Calculated properties

Compound  Space group  System  Theory  Remark  Theoretical widest gap near the Fermi level [eV]  Theoretical gap between filled and empty levels [eV]  experiment
argutite (GeO2)  -  neutral vacancy on the oxygen sublattice, 24 atoms/cell  DFT (PBEsol)  -  1.325  1.325  undoped GeO2 (rutile, P42/mnm): band gap = 4.68 eV
trigonal Zn3MgO4  No. 156  neutral vacancy on the oxygen sublattice (site 4 of 8), 48 atoms/cell  DFT (PBEsol)  -  0.551  0.551  Zn3MgO4 (alloy, P63mc): band gap = 3.83 eV (film, optical absorption)
BaHfS3  I4/mcm  neutral S vacancy (6-fold site), 30-atom cell  DFT (r2SCAN)  doubtful: the moment doesn't fit the electron count, so bands are partly filled on this k-mesh  1.645  0.000  -
monoclinic GaAl3O6  No. 8  neutral vacancy on the oxygen sublattice (site 2 of 6), 40 atoms/cell  DFT (PBEsol)  -  2.913  2.913  GaAl3O6 (alloy, R-3c): band gap = 7.88 eV (film, XPS energy-loss onset)